First-principles data

Crystal, Space group, System, Functional, Remark, Result, experiment
mercury gallium sulfide (HgGa2S4), "Ama2, no. 40", (001) in-plane biaxial strain of +2.4%, r²SCAN, -, lattice constant a 7.956 Å; lattice constant b 7.994 Å; lattice constant c 10.32 Å; density 4.740 g/cm³; mean distance to the nearest neighbour 2.310 Å; shortest distance from S to its first shell of neighbours 2.223 Å, "unstrained HgGa2S4 (defect chalcopyrite, I-4): density = 5 g/cm³"
rhombohedral BiFeO3, R3c, -, GGA-PBE, -, largest spin moment on one atom 3.701 μB, "ordered moment = 3.7 μB (perovskite, for Fe, neutron diffraction)"
AlB5N6, "R32, no. 155", [11-20] axis strained uniaxially by -0.8%, GFN1-xTB (tight binding), doubtful: it relaxed to a cell whose proportions differ from the given one's by over 8%, "hole mass (harmonic mean over directions) 2.912 m_e; energy relative to the unstrained cell -10.46 meV/atom; uniaxial stress, positive in tension 3.904 GPa", -
wolframite nickel tungsten oxide, -, [001] axis strained uniaxially by -3.6%, HSE, -, largest spin moment on one atom 1.725 μB, "NiWO4 (P2/c): ordered moment = 2.25 μB (for Ni, by neutron diffraction, on a single crystal)"
kyanite (Al2SiO5), "P-1, no. 2", -, GGA-PBEsol, -, volume 9.2 Å³ per atom, volume = 9.14 Å³/atom (diffraction)
potassium trivanadate (KV3O8), "P2_1/m, no. 11", -, PBE+U, -, energy of formation -2.37 eV per atom, -
MoW2N3, "Amm2, no. 38", -, GGA-PBE, -, computed band gap 0.00 eV, -
CdKI3, "Pm-3m, no. 221", -, GGA-PBEsol, -, volume 40.4 Å³ per atom, -
HfSiC2, "P6_3mc, no. 186", -, LAK, -, hole mass (harmonic mean over directions) 0.551 m_e, -
cobalt(II) chromite spinel, -, -, r²SCAN, -, net moment 0.43 μB per atom, "saturation moment per atom = 0.0257 μB (spinel, 4 K)"
fluorite-type Ga2Au, -, -, PET-MAD-S 1.6 (machine-learned potential), without LO-TO splitting, top optical phonon 141 cm⁻¹, -
VCuLa2S6, "Fm-3m, no. 225", -, SevenNet-0 (machine-learned potential), -, volume 19.6 Å³ per atom, -